crystal & space group & measured & method & result \\
\hline
CsCuO2 & Cmcm & volume 21.59 Å³/atom (diffraction) & DFT-r2SCAN & atomic volume 21.9 Å³ per atom \\
BrCl$_{2}$ & Cmce, no. 64 & - & r2SCAN+rVV10 & theoretical density 3.01 g/cm3; E$_{hull}$ (compound itself excluded from the hull) 25 meV/atom; cohesive energy 1.50 eV/atom \\
TiBeP & P4/nmm, no. 129 & - & DFT-r2SCAN & magnetic moment 0.00 μB per atom \\
ordered Na$_{0.5}$Li$_{0.5}$NbN$_{2}$ & R$\bar{3}$m, no. 166 & - & DFT-r2SCAN & theoretical density 5.06 g/cm3; E$_{hull}$ (compound itself excluded from the hull) 22 meV/atom; cohesive energy 5.38 eV/atom \\
Fe$_{2}$Be$_{3}$Zn & R$\bar{3}$m, no. 166 & - & DFT-PBE & heat of formation -0.09 eV/atom \\
Hg6Si2O7 & C2/m & volume 16.74 Å³/atom (diffraction) & DFT-r2SCAN & atomic volume 17.1 Å³ per atom \\
Li$_{4}$ZnAs$_{2}$ & R3m, no. 160 & - & r2SCAN+rVV10 & calculated bandgap 0.95 eV \\
Sc$_{6}$WO$_{12}$ & R$\bar{3}$, no. 148 & - & DFT-r2SCAN & magnetic moment 0.00 μB per atom \\